DFT results

Calculations on Sb4Te3S3 (Pmc21) with HSE06+D3 yield a computed energy band gap of 0.7 eV.

With Meep, on r2SCAN+U with the gap of HSE06, we obtain for LiFeGe2O6 (C2/c) a wire grid polarizer contrast ratio at 193 nm of 16.7 dB and a 193 nm transmittance as a wire-grid polarizer of 41 %.

Calculations on LiSr4In3 (R-3m) with r2SCAN+rVV10 yield a ΔHf of -0.4 eV atom⁻¹.

With HSEsol, we obtain for SrBi2O6 (P-31m) a ΔHf of -1.4 eV atom⁻¹.

With r²SCAN, we obtain for V6AlGe (Pm-3) (remark: the magnetic order is undecided) a magnetic moment per atom of 0.3 Bohr magnetons per atom.

Calculations on V3SiC (Cmcm) with r²SCAN yield a cell volume per atom of 11 Å^3/atom.

With r²SCAN, we obtain for Gd3Cu3Sb4 (I-43d) a mass density of 8.59 g/cm3, an energy relative to the most stable decomposition products of -2 meV/atom and a cohesion energy of 4.22 eV atom⁻¹.

Calculations on Li2WO4 (Fd-3m) with r2SCAN+U yield a K0 of 73 GPa.

With Meep, on PBEsol, we obtain for B1 HfC (gap: HSE06, wavelength: 193, period: 100, width: 30, height: 150) a wire grid polarizer contrast ratio at 193 nm of 28.1 dB and a 193 nm transmittance as a wire-grid polarizer of 28 %.

With rev-vdW-DF2, we obtain for Ta3AlC2 MAX phase a mass density of 12.43 g/cm3, an energy relative to the most stable decomposition products of -14 meV/atom and a density of states at the Fermi level of 0.08 per eV per atom. As measured, it has a density of 12.2 g/cm³ (theoretical density from lattice parameters).

Calculations on BaZnS2 (Pnma) with r2SCAN's bands fitted to HSE06's (with spin-orbit coupling) yield a band gap used in the calculation (HSE06 with spin-orbit coupling) of 2.78 eV.

Calculations on HfRhGe (Pnma) with the Boltzmann equation for a metal (on r2SCAN's electron-phonon coupling, with PBEsol's spin-orbit correction) yield an electron λ_mfp (300 K, r2SCAN, any SOC correction applied) of 1.7 nm, a phonon contribution to the electrical resistivity at 300 K at the r2SCAN level, with any spin-orbit coupling (SOC) correction included of 106.87 micro-ohm cm, an electrical resistivity of a square nanowire 8 nm wide at 300 K (r2SCAN, with any SOC correction) of 105.2 micro-ohm cm, a Drude scattering time τ at 300 K of 5.34 fs, a maximum-to-minimum directional resistivity ratio from r2SCAN with any spin-orbit coupling correction of 1.38 and an electrical resistivity due to phonon scattering at 300 K in the direction of highest conductivity (r²SCAN plus any spin-orbit coupling correction) of 92.85 micro-ohm cm.

With r2SCAN+rVV10, we obtain for Rh3InPbS2 (R-3m) a cell volume per atom of 18 Å^3/atom.

Calculations on Lu2O3 (Ia-3) with HSE yield a computed energy band gap of 5.3 eV. Measurements on it find a band gap of 5.5 eV (optical edge).

Calculations on Na3HgBi (110) (P21/m) with r2SCAN+rVV10 yield an E_surf of 0.4 J/m².

With G0W0@r2SCAN, we obtain for Rh4Zn3Sb (I4/mmm) a G0W0 electron lifetime at 2 eV of 7.5 fs, a mean free path for inelastic scattering of 2 eV electrons at the G0W0 level of 6.1 nm, a mean free path for inelastic scattering of 5 eV electrons at the G0W0 level of 1.8 nm, a G0W0 quasiparticle lifetime of holes 2 eV below the Fermi level of 6.4 fs and a hole λ_inel (2 eV, G₀W₀) of 1.7 nm.